Calculated properties

Crystal, Space group, Functional, Remark, Result, measured
BiIn2O3F3, P-1, G0W0 with spin-orbit coupling, -, calculated electronic band gap 3.86 eV, -
orthorhombic TlCuO₂, "Cmcm, orthorhombic", r2SCAN+rVV10, -, ρ 7.72 g/cm3; energy above the lowest-energy combination of other phases 116 meV per atom; cohesive energy of the solid 3.73 eV/atom, -
HfSnO4, Pmma, hybrid DFT (HSE06), -, calculated electronic band gap 3.13 eV, -
Mg4GeBiI, P-3m1, r2SCAN+rVV10, -, vacuum level difference across the freestanding monolayer 0.00 eV, -
monoclinic SrCa₃CdO₅, "Cm, monoclinic", "r2SCAN (on a learned potential's structures, which DFT didn't relax again where its forces were small, with any size correction from that potential's own relaxations)", here with no correction for the supercell's size, diffusion barrier of interstitial copper along the most favourable path 0.63 eV, -
rhombohedral EuThSe₂, "R3̄m, rhombohedral", DFT (r2SCAN), -, net spin moment 1.73 μ_B/atom, -
w-BN, "P6₃mc, hexagonal", r2SCAN+rVV10, -, ρ 3.50 g/cm3; energy above the lowest-energy combination of other phases 42 meV per atom; cohesive energy of the solid 6.92 eV/atom, "density = 3.48 g/cm³ (wurtzite, 300 K); BN (F-43m): cohesive energy = 6.76 eV per atom (with the zero-point energy taken out)"
cubic Ga₂WN₄, "Fd3̄m, cubic", hybrid DFT (HSE06), -, calculated minimum direct band gap 3.16 eV, -